DFT results

r2SCAN+rVV10 predicts that Ag₃PtSbTe₄ (Pbca, #61) has a cell volume per atom of 25.1 Å³/atom.

r2SCAN gives FeOs₂Al₂ (I4/mmm, #139) a cell volume per atom of 13.6 Å³/atom.

r2SCAN gives BaZn₂S₃ (P4₂/mnm, #136) a cell volume per atom of 22.5 Å³/atom.

r2SCAN gives Sr₄HfV₃O₁₂ (Im3̄m, #229) a cell volume per atom of 12.0 Å³/atom.

r2SCAN+rVV10 gives LaYNi₂Te₅ (C2, #5) a cell volume per atom of 25.4 Å³/atom.

r2SCAN+rVV10 predicts that MnGaAlS₄ (P3m1, #156) has a cell volume per atom of 20.5 Å³/atom.

r2SCAN predicts that BaSnSb₂S₆ (P1̄, #2) has a cell volume per atom of 27.9 Å³/atom.

r2SCAN predicts that CaRu2O5 (P21/c) has a cell volume per atom of 10.9 Å³/atom.

r2SCAN predicts that Ca3Zn2O5 (Pbam) has a cell volume per atom of 13.2 Å³/atom.

r2SCAN+rVV10 predicts that TaO2 (P21/c) has a cell volume per atom of 11.6 Å³/atom. Experiment gives TaO2 (I41/a) a volume of 11.31 Å³/atom (diffraction).

r2SCAN+U predicts that Fe4Mo3O14 (P42/mnm) has a cell volume per atom of 11.1 Å³/atom.

r2SCAN predicts that Ge₂MoN₄ (P6₃/mmc, #194) has a cell volume per atom of 11.5 Å³/atom.

r2SCAN gives CsRbSrSi₄ (P2₁, #4) a cell volume per atom of 33.6 Å³/atom.

r2SCAN predicts that LaTiAg₆ (Pm, #6) has a cell volume per atom of 19.9 Å³/atom.

r2SCAN gives TlRuO4 (P21/c) a cell volume per atom of 12.3 Å³/atom.

r2SCAN gives InPaO₄ (P2/c, #13) a cell volume per atom of 12.8 Å³/atom.

r2SCAN gives Ba₃Gd₄O₉ (R32, #155) a cell volume per atom of 17.7 Å³/atom.

r2SCAN gives Cr₂InSi (P4/nmm, #129) a cell volume per atom of 16.6 Å³/atom.

r2SCAN+rVV10 gives PtSnS₂ (Pc, #7) a cell volume per atom of 21.0 Å³/atom.

r2SCAN predicts that K3Tc2O4F3 (I4/mmm) has a cell volume per atom of 13.9 Å³/atom.

PBEsol gives Ba₃NiPd₅ (Imm2, #44) a cell volume per atom of 20.0 Å³/atom.

r2SCAN predicts that Cs₃RbAu₄ (Im3̄m, #229) has a cell volume per atom of 38.0 Å³/atom.

r2SCAN+rVV10 predicts that Pb₃Se₂Cl₂ (C2/m, #12) has a cell volume per atom of 30.5 Å³/atom.

r2SCAN+rVV10 predicts that Ag₃ScZrTe₅ (C2/m, #12) has a cell volume per atom of 26.4 Å³/atom.

r2SCAN+rVV10 predicts that RuWO₆ (P1̄, #2) has a cell volume per atom of 11.5 Å³/atom.

r2SCAN+rVV10 gives RuIrSe₄ (Pnma, #62) a cell volume per atom of 18.9 Å³/atom.

r2SCAN+U predicts that NiAs-type MnO (P63/mmc) has a cell volume per atom of 11.0 Å³/atom. When MnO (Fm-3m) is measured, the volume is 10.97 Å³/atom (diffraction).

r2SCAN gives TaFeB (P6̄2m, #189) a cell volume per atom of 11.0 Å³/atom.

r2SCAN+U+rVV10 gives MnFe2O4 (R3m) a cell volume per atom of 11.5 Å³/atom. In the lab, MnFe2O4 (Fd-3m) shows a volume of 10.96 Å³/atom (diffraction).

r2SCAN+rVV10 gives KNaMoO₂F₄ (P4/nmm, #129) a cell volume per atom of 15.9 Å³/atom.

r2SCAN gives Ti₃Si (I4̄, #82) a cell volume per atom of 16.3 Å³/atom.

r2SCAN+rVV10 gives BiSb₂Se₅ (C2/m, #12) a cell volume per atom of 28.2 Å³/atom.